Formula	Symmetry	Case	Functional	Remark	Result	experimental value
Mg5ZnO6	Cm	-	HSE	-	theoretical smallest valence-to-conduction band gap at the same k-point 4.681 eV	-
Co₄GdC	P6/mmm	-	PBE+U	-	volume 12.2 Å³ per atom	-
1T-SnSSe	-	uniaxial strain ε = +3.6% along [112̄0]	r²SCAN+D3(BJ)	-	lowest zone-center optical phonon frequency (negative if imaginary) 138.9 cm-1; average ε∞ 8.092; mean long-wavelength refractive index 2.845	-
α-tungstia	P4/nmm	-	GGA-PBE	-	volume 14.3 Å³ per atom	volume = 13.83 Å³/atom (diffraction)
TiWO5	Pmc21	-	GGA-PBEsol	-	volume 16.0 Å³ per atom	-
SnGeO4	P21/c	-1.5% biaxial strain in the (100) plane	GGA-PBE	-	longest Ge bond length in the first coordination shell 1.956 angstrom; strain perpendicular to the (100) plane 1.076 %	-
AlLu₂ScO₆	P6̄m2	-	GGA-PBE	-	C13 120.6 GPa; C33 249.0 GPa; C44 97.54 GPa; Poisson's ratio νH in the Hill approximation 0.300; longitudinal sound velocity vl (polycrystalline) 6.250 km s⁻¹; polycrystalline transverse sound velocity 3.343 km s⁻¹	-
Pb₂Ir₃La	P6/mmm	-	r²SCAN+rVV10	-	volume 21.0 Å³ per atom	-
Ca3Pb	Pm-3m	-0.8% uniaxial strain along [001]	r²SCAN	-	volume 31.9 Å³ per atom	-
Mg₄SSe₃	Cm	Cm chemical order, 46% hetero-pairs	r²SCAN	doubtful: it includes the strain energy of another functional's geometry	ΔE relative to the Pm configuration -0.303 meV atom⁻¹	-
AlB₇N₈	Cmm2	uniaxial strain ε = -2% along [001]	HSE06@PBE	-	theoretical band gap 5.31 eV	-
dibismuth tritelluride	R3̄m	+2% biaxial strain parallel to (0001)	PBE+D3(BJ)	doubtful: the gap is so narrow that the bands may be crossed or inverted	theoretical band gap 0.14 eV	unstrained Bi2Te3 (tetradymite-type, R-3m): band gap = 0.13 eV (300 K)
hessite (disilver telluride)	-	-	r²SCAN+D3(BJ)	doubtful	DOS within ~0.4 eV of EF 0.040 states/eV per atom	-
Zn₂SeTe	P4̄m2	-	r²SCAN	-	volume 25.3 Å³ per atom	-
ZnSnN2	R3m	+2% biaxial strain in the (0001) plane, other dimensions held	PET-OMAD-S (machine-learned potential)	-	energy difference ΔE with respect to the unstrained lattice 11.13 meV atom⁻¹; mean in-plane stress σ∥ (positive = tensile) 6.368 GPa	-
LiNaSO	P3m1	20 GPa	GGA-PBE	-	ΔV/V -29.00 %	-
MoWSe₂Te₂	P3m1	-1.5% biaxial strain parallel to (0001)	rev-vdW-DF2	-	strain perpendicular to the (0001) plane 0.758 %	-
Ni₂CoFeB₂	Fmm2	uniaxial strain ε = +1.2% along [010]	GGA-PBEsol	-	a-axis lattice constant 4.140 angstrom; lattice constant b 7.122 angstrom; unit-cell parameter c 6.955 angstrom; crystallographic density Dx 8.220 g cm⁻³; avg. NN distance rNN 2.106 angstrom; smallest first-neighbour distance of cobalt 2.135 angstrom	-
Pb₂SSe	R3̄m	-	GGA-PBEsol	-	theoretical band gap 0.18 eV	PbS0.5Se0.5 (alloy, Fm-3m): band gap = 0.33 eV (300 K)
Ru₂SrBaO₆	Amm2	-0.5% biaxial strain parallel to (010)	GGA-PBE	-	volume 13.0 Å³ per atom	-
lanthanum orthotantalate	P4̄m2	-	r²SCAN	-	formation energy from the elements -3.20 eV per atom	-
Ta2CrC2	R-3m	spins alternating (11-20) planes	PW91	-	magnetization M 0.00 μB per atom	-
B2 TiAu	Pm3̄m	-	GGA-PBE	-	theoretical band gap 0.00 eV	-
Co₈W₂NbTi	P3m1	-	vdW-DF-cx	doubtful: it includes the strain energy of another functional's geometry	formation energy from the elements -0.16 eV per atom	-